1. hexagonal close-packed Ar: rVV10 (remark: doubtful: two programs disagree under rVV10) volume 35 Å³ per atom
2. NaAg3HfS4 [P-43m]: r2SCAN volume 25 Å³ per atom
3. minium (Pb<sub>3</sub>O<sub>4</sub>), under biaxial strain of -1% in the (100) plane: SevenNet-0 (machine-learned potential) volume 20 Å³ per atom [experimental value: unstrained Pb3O4 (P42/mbc): volume = 18.20 Å³/atom (293 K, diffraction)]
4. PtPdGe2 [Pmn21], -0.75% biaxial strain in the (001) plane: HSE06 volume 16 Å³ per atom
5. HgInSbSe [R3m]: SevenNet-l3i5 (machine-learned potential) volume 34 Å³ per atom
6. triclinic C<sub>12</sub>H<sub>4</sub>I<sub>4</sub>O<sub>2</sub>S<sub>4</sub> [P-1]: PET-MAD-S 1.6+D3(BJ) (machine-learned potential) volume 17 Å³ per atom [experimental value: volume = 17.76 Å³/atom (300 K, diffraction)]
7. rhombohedral SnSi<sub>5</sub>C<sub>6</sub> [R3], -2% [0001] uniaxial strain: r2SCAN volume 11 Å³ per atom
8. C15H26O3S [P1], at 1 GPa: rVV10 (remark: doubtful: the cell may not be fully relaxed) volume 8 Å³ per atom [experimental value: C15H26O3S (P1) at ambient pressure: volume = 8.56 Å³/atom (293 K, diffraction)]
9. orthorhombic In<sub>5</sub>AlP<sub>3</sub>Sb<sub>3</sub> [Amm2]: r2SCAN volume 24 Å³ per atom
10. rhombohedral ordered Si<sub>0.5</sub>Ge<sub>0.1</sub>Sn<sub>0.4</sub> [R3m], under biaxial strain of +1% in the (10-10) plane: PBEsol volume 26 Å³ per atom
11. orthorhombic LaCoIr [Imma], at 20 GPa: r²SCAN+SOC volume 16 Å³ per atom
12. orthorhombic Pb<sub>2</sub>HgS<sub>3</sub> [Immm]: PBEsol volume 24 Å³ per atom
13. rhombohedral In<sub>3</sub>Ga<sub>4</sub>P<sub>3</sub>Sb<sub>4</sub> [R3m], +2.25% [0001] uniaxial strain: BEEF-vdW volume 29 Å³ per atom
14. tetragonal AgGaSe<sub>2</sub> [P-4m2]: PET-OMat-S (machine-learned potential) volume 26 Å³ per atom [experimental value: AgGaSe2 (I-42d): volume = 24.42 Å³/atom (diffraction)]
15. Rh [Fm-3m]: PBEsol volume 14 Å³ per atom [experimental value: volume = 13.75 Å³/atom (diffraction)]
16. MgRu2CoC [P4/mmm]: LDA volume 12 Å³ per atom
17. hexagonal SnZnSeTe [P6<sub>3</sub>mc]: LDA volume 28 Å³ per atom
18. rhombohedral Ba<sub>2</sub>LaTaO<sub>6</sub> [R-3], at 6 GPa: r2SCAN volume 16 Å³ per atom
19. orthorhombic GeRuSi [Pnma]: PBEsol volume 15 Å³ per atom
20. tetragonal HfCrPd<sub>6</sub> [P4/mmm]: r2SCAN volume 15 Å³ per atom
21. orthorhombic TiTa<sub>2</sub>Ge<sub>6</sub> [C222], +2.4% [001] uniaxial strain: PBEsol volume 16 Å³ per atom
22. tetragonal RbMgP [P4/nmm]: PBEsol volume 26 Å³ per atom
23. orthorhombic BiSe<sub>2</sub> [Ibam]: r2SCAN volume 28 Å³ per atom
24. orthorhombic Na<sub>2</sub>PtS<sub>2</sub> [Immm], +1.6% [010] uniaxial strain: PBEsol volume 20 Å³ per atom